Calculated properties

| formula | space group | system | functional | remark | result | measured |
|---|---|---|---|---|---|---|
| MgS₆Sr₅ | C2/m | uniaxially strained by -1.2% along [010] | DFT (r2SCAN) | - | ΔE vs. the undeformed cell 0.935 meV atom⁻¹; axial stress under uniaxial loading (tensile positive) -0.970 GPa | - |
| COSc₂ | R-3m | - | DFT (r2SCAN) | without LO-TO splitting | highest optical phonon frequency at Γ 650 cm⁻¹ | - |
| F₆KRh | R-3 | - | hybrid DFT (HSE06) | - | formation energy from the elements -1.93 eV per atom | - |
| AuGaHfPd | F-43m | - | r2SCAN+rVV10 | - | calculated energy gap 0.00 eV | - |
| Cu₂KNaTe₂ | P-3m1 | - | r2SCAN+rVV10 | doubtful: it includes the strain energy of another functional's geometry | formation energy from the elements -0.64 eV per atom | - |
| Cl₂F₂Mn | P2/c | under an applied pressure of 4.5 GPa | hybrid DFT (HSE06) | - | net magnetic moment μ 0.60 μB/atom | - |
| RhRu₃Sn₈ | P422 | (100) biaxial strain, ε = +1% | AM05 | - | calculated energy gap 0.00 eV | - |
| ClILi₂ | I-42d | (001) biaxial strain, ε = -1.5% | DFT (PBEsol) | - | ΔE vs. the undeformed cell 0.642 meV atom⁻¹; average of the two in-plane principal stresses (tension taken as positive) -0.276 GPa | - |
| Y2PTe | R-3m | - | DFT (PBEsol) | - | formation energy from the elements -1.64 eV per atom | - |
| BiGa₂LaO₆ | Imm2 | - | DFT (PBEsol) | - | calculated energy gap 2.90 eV | - |
| AgF₆K | R-3m | under an applied pressure of 4.5 GPa | PET-MAD-S 1.6+D3(BJ) (machine-learned potential) | - | volume 12.8 Å^3/atom | - |
| β-germanium nitride | - | - | DFT (r2SCAN) | - | lattice constant a 8.044 Å; c-axis lattice parameter 3.080 Å; crystallographic density Dx 5.271 g/cm3; mean nearest-neighbour distance 1.834 Å; shortest Ge–neighbor distance in the first coordination shell 1.832 Å; longest Ge bond length in the first coordination shell 1.844 Å | a = 8.038, c = 3.074 Å (β); Ge3N4 (hexagonal): density 5.25 g/cm³ (powder, 298 K) |
| Ca2MgZn3 | R-3m | - | PET-MAD-S 1.6 (machine-learned potential) | - | volume 21.5 Å^3/atom | - |
| BiMn₄Ni₄Sb₃ | P-43m | - | DFT (PBEsol) | - | largest on-site spin moment 3.690 μ_B; VRH Poisson's ratio 0.314; isotropic aggregate VP 4.759 km/s; speed of sound (shear waves, polycrystal) 2.478 km/s; Debye characteristic temperature from elastic data 322.7 K | - |
| Ca₃O₄V | P2/c | - | hybrid DFT (HSE06) | - | calculated energy gap 3.29 eV | - |
| PSc₂Se | R-3m | - | AM05 | - | volume 19.0 Å^3/atom | - |
| cesium lead bromide | R-3c | - | DFT-LDA | - | volume 37.3 Å^3/atom | CsPbBr3 (Pnma): volume 39.83 Å³/atom (diffraction) |
| CaPbSO6 | P312 | - | WC | - | volume 12.5 Å^3/atom | - |
| indium tantalate | F-43m | - | DFT (PBEsol) | - | static dielectric constant 3.8 | - |
| GaPPt₅ | P4/mmm | uniaxially strained by -1.5% along [110] | hybrid DFT (HSE06) | - | average DOS within approximately ±0.2 eV of the Fermi level 0.116 states/eV per atom; ΔE vs. the undeformed cell 3.838 meV atom⁻¹; axial stress under uniaxial loading (tensile positive) -5.690 GPa | - |
| Al₆As₄GaP₃ | R3m | - | hybrid DFT (HSE06) | - | formation energy from the elements -0.64 eV per atom | - |
| Hf2VNbN4 | P3m1 | on the lattice of Hf2TaNbN4 | r2SCAN+rVV10 | - | calculated energy gap 0.00 eV | - |
| CoIn | Pm-3m | using the RhIn cell parameters | hybrid DFT (HSE06) | without LO-TO splitting | highest optical phonon frequency at Γ 172 cm⁻¹ | - |
| Sc2InGa2N5 | C2/m | - | r2SCAN+D3(BJ)-ATM | - | conduction-band effective mass 0.59 m0 | - |
| Be₂Nb | P6/mmm | - | DFT-LDA | - | volume 11.2 Å^3/atom | - |
| PbSi₂ | P2/m | - | MS2 | - | average DOS within approximately ±0.4 eV of the Fermi level 0.125 states/eV per atom | - |
| IrMnPtV | Pmmm | - | DFT (PBEsol) | doubtful | net magnetic moment μ 0.34 μB/atom | - |
| GaIn₅S₈ | I-4 | under an applied pressure of 4 GPa | DFT (r2SCAN) | - | volume 21.4 Å^3/atom | - |
| AsIRa₂ | R-3m | - | DFT (PBEsol) | - | volume 43.9 Å^3/atom | - |
| Al₂As₄BGa | P3m1 | - | DFT (r2SCAN) | without LO-TO splitting | highest optical phonon frequency at Γ 624 cm⁻¹ | - |
| CdO₅Zn₄ | R3m | +3% equibiaxial strain in (0001), other strain components zero | hybrid DFT (HSE06) | without LO-TO splitting | highest optical phonon frequency at Γ 553 cm⁻¹ | - |
| TiWAl | I4mm | - | DFT (PBEsol) | - | lattice constant a 3.277 Å; c-axis lattice parameter 8.693 Å; crystallographic density Dx 9.202 g/cm3; mean nearest-neighbour distance 2.698 Å | - |